## Hf2TiFe4Ge4 (#71)
PBEsol results
magnetic moment: 0.39 μB/atom

## Ac2SH4 (#166)
DSH results
computed minimum direct band gap: 3.957 eV

## LaInS3 (#36)
HSE06+D3(BJ) results
computed minimum direct band gap: 2.655 eV
median optical excitation energy: 6.511 eV

## rock-salt CdTe (#225), +1.6% uniaxial deformation along [001], cell otherwise fixed
PBEsol results
average DOS within approximately ±0.2 eV of the Fermi level: 0.466 states/eV per atom
mean Fermi velocity ⟨vF⟩: 5.889 10⁵ m/s
ΔE vs. the undeformed cell: 1.760 meV atom⁻¹
uniaxial stress σ (positive in tension): 1.438 GPa

## Sr2ZrTaO6 (#225)
HSEsol+SOC results
mean atomic volume: 13.3 Å^3/atom

## CoF3 (#221)
PBEsol+SOC results
computed band gap Eg: 0.00 eV

## MnZn7 (#166)
LDA results
average DOS within approximately ±0.4 eV of the Fermi level: 0.333 states/eV per atom
maximum local spin moment: 2.455 Bohr magnetons

## C18H4Cl4N4S4 (P-1), at 2 GPa
PET-MAD-S 1.6+D3(BJ) (machine-learned potential) results
mean atomic volume: 12.2 Å^3/atom
experimental value: C18H4Cl4N4S4 (P-1) at ambient pressure: volume 13.47 Å³/atom (93 K, diffraction)

## ZrTeClI (#160)
rVV10 results
lowest zone-center optical phonon frequency (negative if imaginary): 64.12 cm-1

## Mg6Pd4ZnCdSi4 (#8)
r²SCAN results
mean atomic volume: 16.9 Å^3/atom

## Mg6CuGa2 (#189)
r²SCAN results
cell length a: 7.737 Å
c-axis lattice parameter: 3.286 Å
crystallographic density Dx: 3.401 g cm⁻³
mean nearest-neighbour distance: 2.783 Å

## Ni2CuSn (F-43m)
LAK results
remark: doubtful: it includes the strain energy of another functional's geometry
E_form: 0.09 eV/atom

## Nb4Ni3Rh (#47)
r2SCAN+rVV10 results
average DOS within approximately ±0.2 eV of the Fermi level: 0.845 states/eV per atom

## Ti2InGa (#123)
HSE06 results
remark: doubtful: it includes the strain energy of another functional's geometry
E_form: -0.39 eV/atom

## calcite-type FeBO3
LDA results
maximum local spin moment: 4.007 Bohr magnetons
experimental value: ordered moment 4.7 μB (for Fe, 77 K)

## WCl6 (R-3), +2.25% shear strain between [1-100] and [11-20]
MACE-MPA-0+D3(BJ) (machine-learned potential) results
ΔE vs. the undeformed cell: 0.428 meV atom⁻¹
σ_shear: 0.221 GPa